Calculated properties

* Sr<sub>2</sub>SbBr, (001) surface slab, approximately 10 Å thick, {100} in cubic notation, with phosphorus replacing the outermost antimony: HISS calculated E<sub>gap</sub> 1.94 eV
* intermetallic Y<sub>3</sub>Ni<sub>2</sub>AuIn<sub>3</sub> (P-62m, hexagonal): PET-OMat-S (machine-learned potential) Voigt–Reuss–Hill shear modulus 33.08 GPa, modulus of elasticity (Hill average) 87.31 GPa, elastic stiffness constant C<sub>11</sub> 128.4 GPa, elastic stiffness constant C<sub>12</sub> 52.78 GPa, elastic stiffness constant C<sub>13</sub> 71.32 GPa, elastic stiffness constant C<sub>33</sub> 86.79 GPa
* lanthanum tantalum oxide LaTaO<sub>4</sub> (Cmc2<sub>1</sub>, orthorhombic): DFT-PBEsol calculated minimum direct band gap 3.456 eV
* Pb3SSeTe (C2/m, monoclinic), (100) slab, 6.5 Å film: DFT (LDA) (remark: doubtful: it includes the strain energy of another functional's geometry) specific surface energy 0.68 J/m²
* Nb<sub>2</sub>AsP (C2, monoclinic), point defect Ti<sub>Nb</sub> (site 3 of 5), 1-in-16 replacement: DFT-r2SCAN unit-cell parameter a 10.73 Å, b 11.62 Å, c 4.807 Å, ⟨d⟩ from the doped site to its 6 NNs 2.569 Å, change in cell volume per atom -0.084 %
* titanium copper oxide Ti<sub>4</sub>Cu<sub>3</sub>O<sub>12</sub> (Im-3, cubic), point defect Hf<sub>Ti</sub>, 1-in-8 replacement: r2SCAN+SOC N(E) within ~0.4 eV of E<sub>F</sub> 0.303 states/eV per atom
* CdI2-type NiO<sub>2</sub>, point defect Zn<sub>Ni</sub>, 5.56% Zn doping: rVV10 net spin magnetic moment per cell 2 Bohr magnetons, largest local spin magnetic moment μ<sub>spin</sub> 0.236 Bohr magnetons
* intermetallic Ti<sub>8</sub>Al(001) slab (I4/mmm, tetragonal), film thickness 5.9 Å: DFT-PBEsol specific surface energy 1.91 J/m²
* NbRb<sub>2</sub>O<sub>3</sub>F(100) slab (I4mm, tetragonal), film thickness 6.0 Å: r2SCAN+D3(BJ) specific surface energy 0.89 J/m²
* BeZn4Te5 (R3m), Ga substituting for Zn (site 3 of 4), 1 in 16: DFT-r2SCAN (remark: doubtful: the moment doesn't fit the electron count, so bands are partly filled on this k-mesh) net spin magnetic moment per cell 0.556 Bohr magnetons, largest local spin magnetic moment μ<sub>spin</sub> 0.138 Bohr magnetons
* intermetallic Y<sub>2</sub>PtAg(110) slab (P4/mmm, tetragonal), film thickness 5.0 Å: r2SCAN+SOC specific surface energy 1.01 J/m²
* anatase HfO2 (I41/amd): DFT-r2SCAN mean atomic volume 13.8 Å³ per atom; vs experimental value: HfO2 (P21/c): volume 11.53 Å³/atom (diffraction)
* intermetallic MnPt<sub>4</sub>Ni<sub>5</sub> (P4/m, tetragonal): DFT-r2SCAN unit-cell parameter a 5.974 Å, c 3.626 Å, density 14.49 g cm⁻³, nearest-neighbor distance averaged over all atoms 2.593 Å, shortest nearest-neighbor distance 2.586 Å
* barium tungsten oxide Ba<sub>3</sub>W<sub>2</sub>O<sub>9</sub> (R-3c, rhombohedral), point defect Rh<sub>W</sub>, 1-in-4 replacement: WC calculated maximum bandgap in the neighbourhood of the Fermi energy 1.902 eV, calculated gap between the highest occupied and lowest unoccupied levels 0.738 eV
* SrCrMn2F8 (strontium chromium manganese fluoride) (Cmmm, orthorhombic), (010) slab, 11.1 Å film: DFT-HSE06 (remark: not the ground state) specific surface energy 0.32 J/m²
* NaIO3 (Pnma), neutral Na vacancy, 40-atom cell, from the pure elements: DFT-PBEsol formation energy E<sub>f</sub> 4.87 eV
* Lu<sub>4</sub>S<sub>5</sub>O<sub>3</sub> (Cm, monoclinic): DFT-HSE06 electron effective mass m* 0.98 m_e
* intermetallic La<sub>4</sub>YGa<sub>5</sub>(101) slab (P4/mmm, tetragonal), film thickness 14.4 Å: DFT-HSE06 WF 3.29 eV
* VInCGe (R3m, rhombohedral), nanosheet, 2L: rev-vdW-DF2 N(E) within ~0.2 eV of E<sub>F</sub> 0.413 states/eV per atom
* Bi2CuO4 (I4/mmm): DFT-r2SCAN unit-cell parameter a 3.921 Å, c 12.48 Å, density 9.442 g cm⁻³, nearest-neighbor distance averaged over all atoms 2.174 Å, shortest nearest-neighbor distance 1.961 Å; vs experimental value: Bi2CuO4 (kusachiite, P4/ncc): density 8.5 g/cm³
* yttrium tungsten oxide Y<sub>2</sub>WO<sub>6</sub> (P4<sub>2</sub>/mnm, tetragonal), point defect Mo<sub>W</sub>, 1-in-4 replacement: DFT (LDA) calculated maximum bandgap in the neighbourhood of the Fermi energy 2.095 eV, calculated gap between the highest occupied and lowest unoccupied levels 2.095 eV
* scandium selenide ScSe<sub>2</sub> (P-1, triclinic), nanosheet, 3L: vdW-DF3-opt2 E<sub>vac</sub> − E<sub>VBM</sub> 6.16 eV
* RbK2LaBr6 (rubidium potassium lanthanum bromide) (R3, rhombohedral), Ba replacing La, 1 in 4: TASK net spin magnetic moment per cell 1 Bohr magnetons, largest local spin magnetic moment μ<sub>spin</sub> 0.166 Bohr magnetons
* rubidium rhenium iodide Rb<sub>2</sub>ReI<sub>6</sub> (Fm-3m, cubic), (111) slab, film thickness 13.0 Å: DFT-HSE06 (remark: not the ground state) electron affinity (EA) 3.93 eV
* Lu<sub>2</sub>CAt<sub>2</sub> (P-3m1, trigonal), nanosheet, layer count 1: HSE06+D3 calculated minimum direct band gap 1.812 eV
* hafnium platinum selenide HfPt<sub>4</sub>Se<sub>10</sub> (P-3m1, trigonal), point defect V<sub>Se</sub><sup>0</sup> (site 2 of 5), 45-site supercell: optB88-vdW N(E) within ~0.4 eV of E<sub>F</sub> 0.229 states/eV per atom
* CoFe<sub>4</sub>B<sub>2</sub>Si (Fmmm, orthorhombic), point defect P<sub>B</sub>, 1-in-8 replacement: DFT-HSE06 N(E) within ~0.4 eV of E<sub>F</sub> 0.287 states/eV per atom, spin polarisation in the vicinity of the Fermi level -35.71 %, net spin magnetic moment per cell 45.13 Bohr magnetons, largest local spin magnetic moment μ<sub>spin</sub> 2.822 Bohr magnetons
* MnBa<sub>2</sub>B<sub>2</sub>O<sub>6</sub>(100) slab (C2/m, monoclinic), film thickness 12.5 Å: DFT-HSE06 (remark: not the ground state; doubtful: two programs disagree under PBEsol) calculated E<sub>gap</sub> 3.10 eV
* PdBa<sub>2</sub>PH (P2<sub>1</sub>/m, monoclinic): DFT-r2SCAN hole conductivity effective mass (directional harmonic mean) 0.374 m_e
* intermetallic Ba<sub>2</sub>SrAu<sub>6</sub>(10-10) slab (P6/mmm, hexagonal), film thickness 7.1 Å: WC N(E) within ~0.2 eV of E<sub>F</sub> 0.292 states/eV per atom
* intermetallic MgRh<sub>2</sub>Al (P4/mmm, tetragonal), point defect Rh<sub>Mg</sub><sup>0</sup>, 32-atom supercell, referenced to the pure elements: DFT-HSE06 (remark: doubtful: it includes the strain energy of another functional's geometry) formation energy E<sub>f</sub> 2.02 eV
* Y8CTe3S3 (R-3m), P substituting for S, 1 in 6: GAM N(E) within ~0.4 eV of E<sub>F</sub> 0.469 states/eV per atom